DFT results

AlAu (P21/m, monoclinic), (010) face, 3.5 Å slab / DFT (LDA) / WF 4.43 eV
NiPtFe2 (Pmmm, orthorhombic), (110) face, 6.3 Å slab / DFT-PBEsol / WF 5.11 eV
AgInSTe (R3m), (11-20) surface, 5.9 Å film / DFT-PBE / WF 4.71 eV
Ti2ZrN3 (Immm, orthorhombic), (001) face, 18.4 Å slab / DFT (LDA) / WF 3.71 eV
NbTa2C3 (P-3m1, trigonal), (10-10) face, 8.2 Å slab / DFT-PBEsol / WF 4.28 eV
AlGa3SrBa (P3m1, trigonal), (11-20) face, 6.6 Å slab / DFT (LDA) / WF 2.98 eV
CoIrGeSi (P21, monoclinic), (100) face, 13.9 Å slab / DFT (r2SCAN) / WF 4.61 eV
InNa (Fd-3m, cubic), (001) face, 5.6 Å slab / DFT-PBE / WF 3.08 eV
InP, (110) film, t ≈ 10 Å, outermost In atoms replaced with Al / DFT-PBE / WF 4.88 eV
L12 PtFe3, (111) face, 8.6 Å slab / revPBE / WF 4.65 eV
TiSi (Cmmm, orthorhombic), (100) face, 14.5 Å slab / DFT-PBEsol / WF 3.88 eV
PtZrGe2 (Pmn21, orthorhombic), (100) face, 6.2 Å slab / DFT (r2SCAN) / WF 4.43 eV
WTi2Si6, (100) film, t_film ≈ 8 Å, surface ∥ parent {001}_tet, Ge replacing the outermost Si / DFT-PBE / WF 4.68 eV
Al3Ir (P63/mmc, hexagonal), (11-20) face, 8.6 Å slab / DFT-PBE / WF 4.53 eV
NbAs (I41md, tetragonal), (100) face, 5.2 Å slab / DFT-PBEsol / WF 4.62 eV
AgPd3 (I4/mmm, tetragonal), (100) face, 7.8 Å slab / DFT-PBEsol / WF 5.12 eV
NiPt3Si4 (P21/m, monoclinic), (010) face, 8.8 Å slab / DFT (r2SCAN) / WF 4.97 eV
Pt2GeSi (P21/m, monoclinic), (010) face, 3.6 Å slab / revPBE / WF 4.75 eV
Hf2PtCu, (110) film, about 9 Å thick, with Mn for the outermost Cu / DFT (r2SCAN) / WF 3.93 eV
rutile WO2, (100) face, 5.0 Å slab / DFT-PBEsol / WF 6.33 eV; vs lab value: WO2 (P21/c): work function = 4.95 eV
NbTa3S8, Se atom occupying a S lattice site (Se_S) (next to 1 Nb and 2 Ta) in a sheet, substituted fraction x = 1/24 / DFT-PBE / WF 5.91 eV
SnTiS2Se2, sheet / DFT-PBEsol / WF 5.94 eV
FeLaSi (P4/nmm, tetragonal), (101) face, 10.5 Å slab / DFT (r2SCAN) (remark: doubtful) / WF 3.90 eV; vs lab value: FeLaSi (P4/nmm): work function = 3.2 eV (powder)
δ′-NbN, (10-10) face, 7.7 Å slab / DFT-PBEsol / WF 3.67 eV; vs lab value: NbN (phase not stated): work function = 3.92 eV